{"compound": "ScInGaCrO6", "space_group": "R3, no. 146", "method": "HSE06", "bulk modulus B [GPa]": 208}
{"compound": "SnTeS4", "space_group": "C2/m, no. 12", "system": "atomically thin sheet, 1-layer-thick film", "method": "HSE06+D3", "mean distance to the closest neighbouring atom [Å]": 2.580, "geometric thickness (center to center of the outermost atoms) [Å]": 3.007, "lattice parameter a [Å]": 3.705, "b-axis length [Å]": 6.446}
{"compound": "La10In3Sb3", "space_group": "P-62m, no. 189", "system": "neutral antisite indium on the lanthanum sublattice (14-fold site), 32-atom simulation cell", "method": "r2SCAN", "N(E) within ~0.4 eV of EF [states/eV per atom]": 1.000}
{"compound": "InGaSSe", "space_group": "P3m1, no. 156", "system": "atomically thin sheet, 1-layer-thick film", "method": "rVV10", "remark": "doubtful", "CBM depth below vacuum [eV]": 5.0}
{"compound": "AsP", "space_group": "R-3m, no. 166", "system": "atomically thin sheet, 2L", "method": "LDA", "computed minimum vertical band gap [eV]": 1.584, "expt.": "bulk P0.5As0.5 (alloy, Cmce): band gap = 0.26 eV (absorption edge from polarised infrared reflection)"}
{"compound": "Sn4SSe7", "system": "antimony at the selenium position (site 7 of 7) in a sheet, substituted fraction x = 1/21", "method": "HSE06", "computed width of the largest electronic gap close to EF [eV]": 0.661, "computed ε(lowest unoccupied) − ε(highest occupied) [eV]": 0.000}
{"compound": "Ba3Mn2WO9", "space_group": "P-3m1, no. 164", "system": "neutral manganese-site vacancy, 30-atom simulation cell", "method": "r2SCAN", "net spin magnetic moment per cell [Bohr magnetons]": 9, "maximum site-projected spin moment [Bohr magnetons]": 2.695}
{"compound": "Nb2Rh9Zn", "space_group": "P4/mmm", "system": "neutral Zn-on-Nb antisite, 48-atom cell", "method": "N12", "N(E) within ~0.4 eV of EF [states/eV per atom]": 0.934}